{"compound": "B2 ScCu", "space_group": "Pm-3m", "system": "neutral Sc-on-Cu antisite, 32-atom cell", "method": "PBE", "density of states within about 0.4 eV of the Fermi level [states/eV per atom]": 0.928}
{"compound": "rhombohedral N3TaW2", "space_group": "#155", "system": "biaxially strained by +2% in the (0001) plane", "method": "PBEsol", "density of states within about 0.4 eV of the Fermi level [states/eV per atom]": 0.465}
{"compound": "K3Na", "space_group": "Fm-3m", "method": "PBE", "density of states within about 0.4 eV of the Fermi level [states/eV per atom]": 0.684, "Drude plasma energy (mean over directions) [eV]": 3.665, "resistivity times mean free path, ρλ (mean over directions) [10⁻¹⁶ Ω m²]": 25.16, "energy of mixing from Na and K in the Im-3m structure [meV/atom]": 16.66}
{"compound": "monoclinic ordered Ge0.5Si4.5C2", "space_group": "#8", "system": "neutral interstitial Si (Si(i)), 42-atom supercell", "method": "GFN1-xTB (tight binding)", "density of states within about 0.4 eV of the Fermi level [states/eV per atom]": 0.159}
{"compound": "hexagonal C2NbSi", "space_group": "#186", "system": "Ta atom occupying a Nb lattice site (Ta(Nb)), 1 of 8 replaced", "method": "PBE", "density of states within about 0.4 eV of the Fermi level [states/eV per atom]": 0.392}
{"compound": "Cr3Si-type AlNb3", "method": "r²SCAN", "density of states within about 0.4 eV of the Fermi level [states/eV per atom]": 1.229}
{"compound": "Ti4Al2BC", "space_group": "P-3m1", "system": "O substituting for C, 1 in 4", "method": "PBEsol", "density of states within about 0.4 eV of the Fermi level [states/eV per atom]": 0.570}
{"compound": "rhombohedral ordered Ge2.5Si0.5C", "space_group": "#160", "system": "B atom occupying a Si lattice site (B(Si)), 1 of 4 replaced", "method": "PBEsol", "density of states within about 0.4 eV of the Fermi level [states/eV per atom]": 0.108}
{"compound": "monoclinic Hf2Si8TiV", "space_group": "#8", "method": "RPBE", "density of states within about 0.4 eV of the Fermi level [states/eV per atom]": 0.395}
{"compound": "Pd", "system": "neutral H interstitial (H(i)), 27-atom supercell", "method": "TPSS", "remark": "doubtful", "density of states within about 0.4 eV of the Fermi level [states/eV per atom]": 1.464}
{"compound": "gray tin (Sn)", "expt.": "C11 = 69 GPa (gray tin, 300 K), C12 = 29.3 GPa (inelastic neutron scattering), C44 = 32 GPa (inelastic neutron scattering data); Sn (I41/amd): shear modulus = 20.8 GPa; Sn (β, I41/amd): Young's modulus = 54 GPa", "method": "WC", "density of states within about 0.4 eV of the Fermi level [states/eV per atom]": 0.084, "shear modulus (Hill average) [GPa]": 21.37, "Young's modulus (Hill average) [GPa]": 54.92, "elastic constant C11 [GPa]": 63.00, "elastic constant C12 [GPa]": 32.39, "elastic constant C44 [GPa]": 26.72}
{"compound": "tetragonal NbO4Zr", "space_group": "#115", "method": "r²SCAN", "remark": "doubtful", "density of states within about 0.4 eV of the Fermi level [states/eV per atom]": 0.503}